## Cs2Hg2Te3 (C2/m, No. 12)
HSE03 results
computed E_g (direct): 0.798 eV

## BaGe3Te4 (Pm, No. 6)
SCAN0 results
computed E_g (direct): 1.763 eV
median optical transition energy E_med: 4.197 eV

## orthorhombic YAlO3, +0.5% (001) biaxial strain
PBEsol results
computed E_g (direct): 5.721 eV

## CH6BF4N3 (R3m, No. 160), at p = 2 GPa
GLLB-SC results
computed E_g (direct): 9.011 eV
observed: CH6BF4N3 (R3m) at ambient pressure: optical gap = 6.42 eV (UV transmission cut-off edge)

## Al5B2P5As2 (Imm2, No. 44)
HSE06 results
computed E_g (direct): 1.301 eV

## PbTe (P63/mmc, No. 194), uniaxial strain ε = +2% along [0001]
HSE06 results
computed E_g (direct): 0.629 eV
median optical transition energy E_med: 2.953 eV
energy difference ΔE with respect to the unstrained lattice: 2.239 meV atom⁻¹
σ (uniaxial, tension positive): 1.043 GPa
observed: unstrained PbTe (rocksalt, Fm-3m): smallest direct gap = 0.32 eV (300 K, direct)

## MgCd2HgS4 (I-42m, No. 121), uniaxial strain ε = +1.6% along [100]
r2SCAN results
computed E_g (direct): 1.580 eV

## CsICl6 (R-3)
DD-RSH-CAM results
computed E_g (direct): 4.500 eV
median optical transition energy E_med: 6.899 eV

## VIr2NbO8 (Cmm2, No. 35)
r2SCAN results
computed E_g (direct): 0.526 eV

## K2GeF6 (P-3m1)
HSE06@PBE results
computed E_g (direct): 8.478 eV

## Cu4Ge2TeSSe4 (Cm, No. 8), biaxially strained by -3% in the (010) plane, cell otherwise fixed
HSE06 results
computed E_g (direct): 1.086 eV
energy difference ΔE with respect to the unstrained lattice: 18.90 meV atom⁻¹
average in-plane stress (tensile positive): -4.858 GPa

## InAl3SbAs3 (P1, No. 1)
LC-ωPBE results
computed E_g (direct): 5.729 eV

## Cu2ScInS4 (P2221, No. 17)
HSE06 results
computed E_g (direct): 2.163 eV

## CaGeC2O6 (R-3, No. 148)
HSE06 results
computed E_g (direct): 4.936 eV
median optical transition energy E_med: 9.117 eV

## MgAg2SiTe4 (I-42m), -1.5% uniaxial strain along [110], other dimensions held
r2SCAN results
computed E_g (direct): 0.964 eV

## Tl3SbF6 (R3, No. 146)
HSE06 results
computed E_g (direct): 4.771 eV
harmonic mean of the directional hole effective masses: 1.555 m₀